Crystal  Symmetry  Functional  Remark  Result  expt.
SrSc2O4  Cmcm  PBE0  -  calculated minimum vertical gap between the valence and conduction bands 5.35 eV; bandgap calculated with spin–orbit coupling (SOC) 5.24 eV; density ρ 4.57 g/cm³; decomposition energy ΔE$_{d}$ (compound minus competing phases) 34 meV atom⁻¹  SrSc2O4 (Pnma): density 4.59 g/cm³
NaScTe$_{2}$  R$\bar{3}$m, rhombohedral  HSE06  -  calculated minimum vertical gap between the valence and conduction bands 2.16 eV; bandgap calculated with spin–orbit coupling (SOC) 1.12 eV; density ρ 4.64 g/cm³; decomposition energy ΔE$_{d}$ (compound minus competing phases) -86 meV atom⁻¹  band gap 1.2 eV (powder, optical absorption)
LiAsF$_{6}$·3H$_{2}$O  P6$_{3}$mc, hexagonal  HSE06  -  calculated minimum vertical gap between the valence and conduction bands 6.27 eV  -
KSbP$_{2}$S$_{6}$  P2$_{1}$, monoclinic  HSE06  -  calculated minimum vertical gap between the valence and conduction bands 3.11 eV  optical gap 2.9 eV (give or take 0.1, at room temperature, by diffuse reflectance, on a powder)
Mg2HgSe3  Cc  HSEsol  -  calculated minimum vertical gap between the valence and conduction bands 2.13 eV; bandgap calculated with spin–orbit coupling (SOC) 2.01 eV; density ρ 5.05 g/cm³; decomposition energy ΔE$_{d}$ (compound minus competing phases) 26 meV atom⁻¹  -
BaSrSmSbO$_{6}$  F$\bar{4}$3m, cubic  HSE06  4f levels left out  calculated minimum vertical gap between the valence and conduction bands 5.45 eV  -
ScP3O9  Cc  HSE06  -  calculated minimum vertical gap between the valence and conduction bands 7.39 eV  -
HgCdTeSe  R3m, rhombohedral  HSE06+D3  -  calculated minimum vertical gap between the valence and conduction bands 0.17 eV; bandgap calculated with spin–orbit coupling (SOC) 0.00 eV; density ρ 7.03 g/cm³; decomposition energy ΔE$_{d}$ (compound minus competing phases) 71 meV atom⁻¹  -